Simulation summary

Calculations on CsH<sub>2</sub>As (space group C2, monoclinic) with r2SCAN+D3(BJ) yield a calculated E<sub>g</sub>^dir of 2.008 eV.

With r2SCAN+D3(BJ), we obtain for ZrW<sub>2</sub>S<sub>6</sub> (space group C2/m, monoclinic) a lowest Γ-point phonon frequency excluding acoustic modes (imaginary reported as negative) of 58.04 1/cm.

With HSE06, we obtain for TiAg5 (space group P4/mmm) a calculated energy band gap of 0.0 eV.

Calculations on Zr<sub>4</sub>CN<sub>3</sub> (space group Pmmm, orthorhombic) with LAK yield a density of states within about 0.2 eV of the Fermi energy of 0.308 states/eV per atom.

Calculations on BaBi2S4 (space group Cmcm) with PBEsol yield a conduction-band effective mass of 0.25 m0.

Calculations on RbNaH<sub>2</sub>Cl<sub>4</sub> (space group I422, tetragonal) with r2SCAN yield a calculated energy band gap of 5.6 eV.

Calculations on BeHgGe<sub>2</sub>P<sub>4</sub> (space group I-4, tetragonal) with PBEsol yield a formation energy of -0.1 eV per atom.

With HSE06, we obtain for LaP<sub>2</sub>O<sub>4</sub>I (space group P4/mmm, tetragonal) a density of states within about 0.2 eV of the Fermi energy of 0.213 states/eV per atom.

Calculations on NbAl (space group P4/nmm, tetragonal) with HSE12s+SOC yield a density of states within about 0.2 eV of the Fermi energy of 0.547 states/eV per atom and a ⟨v<sub>F</sub>⟩ of 4.951 10⁵ m/s.

With MACE-MPA-0+D3(BJ) (machine-learned potential), we obtain for In2Ga2AlAs3P2 (space group Cm) a G<sub>H</sub> of 32.54 GPa, a polycrystalline Young's modulus (Hill) of 85.27 GPa, a highest Γ-point phonon frequency of the simulation cell of 413.8 1/cm, an energy relative to the composition-weighted average of In<sub>2</sub>Ga<sub>2</sub>AlP<sub>5</sub> and In<sub>2</sub>Ga<sub>2</sub>AlAs<sub>5</sub> in their Imm2 forms of -4.604 meV per atom, a ν<sub>H</sub> of 0.310 and a hardness (Vickers, empirical estimate) of 4.913 GPa.

With r2SCAN, we obtain for KAuP<sub>2</sub> (space group Cm, monoclinic) an average volume per atom of 26 Å3/atom.

Calculations on SnGeSi<sub>4</sub> (space group P3m1, trigonal) (-0.8% uniaxial strain parallel to [0001]) with LDA yield a density of states within about 0.4 eV of the Fermi energy of 0.076 states/eV per atom, a strain energy per atom of 0.694 meV per atom and a σ<sub>uniaxial</sub> (tensile > 0) of -1.280 GPa.

With PET-MAD-S 1.6 (machine-learned potential), we obtain for tetragonal Zn4SSeTe2 (space group #121) a bulk elastic modulus of 55 GPa.

Calculations on Hf<sub>2</sub>WNi (space group P4/mmm, tetragonal) with LAK (remark: doubtful: it includes the strain energy of another functional's geometry) yield a formation energy of -0.1 eV per atom.

With r2SCAN, we obtain for CdHg<sub>4</sub>Se<sub>4</sub>Te (space group Imm2, orthorhombic) (remark: without LO-TO splitting) a highest-frequency Γ mode without LO–TO splitting of 171 1/cm.

Calculations on copper(I) tetracyanoborate (space group P-43m, cubic) with r2SCAN yield a unit cell dimension a of 5.386 Å, a mass per unit volume of 1.897 g/cc, a mean nearest-neighbor separation of 1.273 Å, a shortest B–X distance (X in the first shell) of 1.583 Å and a maximum distance from B to its first-shell neighbors of 1.583 Å. As measured, it has a = 5.431 Å (X-ray diffraction) and a density of 1.849 g/cm³ (from X-ray cell).